With DFT-PBEsol, we obtain for ScPd5Si (space group P4/mmm) a lowest optical phonon at the zone centre (negative if imaginary) of 100.4 cm⁻¹, a resistivity from phonons at 300 K (in the basal plane) of 6.561 μΩ cm, a resistivity from phonons at 300 K (along c) of 7.411 μΩ cm, an electron-phonon coupling constant λ of 0.081 and an electrons' mean free path at 300 K of 40.12 nm.
With DFT-PBEsol, we obtain for In3GaSb4 (space group P-43m) a calculated band gap of 0.00 eV.
With mBEEF, we obtain for Ca2ScAg3 (space group P4/mmm) a density of states within about 0.2 eV of the Fermi level of 0.723 states/eV per atom.
Calculations on Cd3Zn2SeTe4 (space group I-4m2) with DFT-PBEsol yield a bulk modulus of 47 GPa.
With DFT-PBEsol, we obtain for Rb2InBiCl6 (space group R3) a calculated band gap of 1.79 eV.
With DFT-r2SCAN, we obtain for ordered Sc0.5Al0.5N (space group P2/m) (remark: without LO-TO splitting) a highest zone-center phonon frequency of 775 cm-1.
With LDA (VWN), we obtain for barium nitride (Ba3N2) (space group R-3c) a calculated band gap of 0.00 eV.
With DFT-r2SCAN, we obtain for TiRuSi (space group P-62m) a density of states within about 0.2 eV of the Fermi level of 0.571 states/eV per atom.
Calculations on silver iodide (AgI) (space group Cmme) with HSE06+D3(BJ) yield a volume of 33.0 Å³/atom. Experimentally, AgI (P6mm) has a volume of 34.45 Å³/atom (diffraction).
Calculations on wurtzite cadmium sulfide (space group P6_3mc) (-0.75% [1-100] uniaxial strain) with DFT-HSE06 yield a mean transverse strain of 0.264 %.
Calculations on Cs2SnTeO6 (space group R3) with DFT-PBEsol yield a formation energy of -1.53 eV/atom.
With DFT-PBEsol, we obtain for cubic calcium metasilicate perovskite (space group Pm-3m) (+4.5% isotropic strain within the (110) plane) (remark: without LO-TO splitting) a highest zone-center phonon frequency of 691 cm-1.
With DFT-r2SCAN, we obtain for BaZrAsPO8 (space group Cm) (-1.6% isotropic strain within the (001) plane) a volume of 15.2 Å³/atom.
Calculations on TaPt (space group P4/nmm) with DFT-PBEsol yield a density of states within about 0.2 eV of the Fermi level of 0.473 states/eV per atom, a mean Fermi velocity of 5.170 10⁵ m/s, a shear modulus (Hill average) of 88.96 GPa, a Young's modulus (Hill average) of 239.0 GPa, an elastic constant C11 of 313.3 GPa and an elastic constant C12 of 262.7 GPa.
Calculations on L10 CoPt (space group P4/mmm) (-2.4% [110] uniaxial strain) with DFT-r2SCAN yield a density of states within about 0.2 eV of the Fermi level of 0.769 states/eV per atom, a mean Fermi velocity of 4.827 10⁵ m/s, a spin polarisation near the Fermi level of -63.41 %, a largest spin moment on one atom of 2.207 μB, an energy relative to the unstrained cell of 2.256 meV/atom and a uniaxial stress, positive in tension of -0.458 GPa. As measured, CoPt (P4/mmm) has an ordered moment of 1.7 μB (for Co, on a powder).
Calculations on Cs4HCl2Br (space group P2/m) with DFT-r2SCAN (remark: doubtful) yield a hole mass (harmonic mean over directions) of 4.889 m_e.